Simulation summary

Task: estimate the DFT (r2SCAN) result for CdCr2GeO6 (space group R3) (remark: without LO-TO splitting).
Answer: highest optical phonon frequency at Γ 680 1/cm

Task: estimate the MACE-MPA-0 (machine-learned potential) result for Pb5SnS5Se (space group P3m1).
Answer: volume per atom 27.4 Å³ per atom

Task: estimate the revPBE0 result for CdZn$_2$O$_3$ (space group P3m1, #156) ((10-10) in-plane biaxial strain of +0.75%).
Answer: theoretical band gap 1.84 eV

Q: What does PET-OMat-S (machine-learned potential) give for BeHgZn3Se5 (space group C2) (C2 order with 50% unlike pairs)?
A: The volume per atom is 23.5 Å³ per atom.

Task: estimate the HSE12 result for Cr2PdCu (space group P4/mmm) (remark: doubtful: it relaxed to a cell whose proportions differ from the given one's by over 8%).
Answer: electronic DOS in a window of about ±0.4 eV centered on the Fermi energy 0.362 states/eV per atom and largest on-site spin moment 4.002 μB

Task: estimate the N12 result for VCuCd$_2$ (space group P4/mmm, #123) (cell parameters taken from VCuGa$_2$).
Answer: magnetic moment 0.23 Bohr magnetons per atom

Task: estimate the DFT-PBEsol result for AgMnBi (space group P4/nmm, #129).
Answer: theoretical band gap 0.00 eV

Task: estimate the PET-OMat-S (machine-learned potential) result for SrMnNiSi2 (space group C2) (remark: without LO-TO splitting).
Answer: highest optical phonon frequency at Γ 374 1/cm

Q: What does hybrid DFT (HSE06) give for BaRhIrSn$_2$ (space group I-4m2, #119) ((100) in-plane biaxial strain of +1.2%)?
A: The volume per atom is 24.3 Å³ per atom.

Task: estimate the PBEsol0 result for SiSe$_2$ (space group P6$_3$22, #182).
Answer: volume per atom 32.7 Å³ per atom
Experimentally, SiSe2 (Ibam) has a volume of 28.25 Å³/atom (diffraction).

Task: estimate the DFT-PBEsol result for CaMgY$_2$O$_8$ (space group Cm, #8).
Answer: electronic DOS in a window of about ±0.4 eV centered on the Fermi energy 0.742 states/eV per atom

Q: What does PBEsol+DMFT give for Y$_2$Ru$_2$O$_7$ (space group Fd-3m, #227) (under uniaxial strain of -1.5% in the [001] direction, other dimensions fixed)?
A: The largest long-lived d-shell local moment in the paramagnetic state is 1.655 μB and the largest equal-time local magnetic moment of any d shell is 2.064 μB.

Task: estimate the SG4 result for Hf$_2$MoGe$_2$ (space group P4/mbm, #127).
Answer: theoretical band gap 0.00 eV

Task: estimate the DFT-PBEsol result for Hg$_3$Mg$_4$S$_3$Te$_4$ (space group R3m, #160).
Answer: volume per atom 29.3 Å³ per atom

Q: What does hybrid DFT (HSE06) give for Sc$_2$VAsO$_8$ (space group I-4, #82) (remark: doubtful)?
A: The m$_h$* (harmonic average over directions) is 2.465 m0.

Q: What does DFT (LDA) give for NbPtSSe3 (space group P3m1)?
A: The electronic DOS in a window of about ±0.2 eV centered on the Fermi energy is 0.513 states/eV per atom.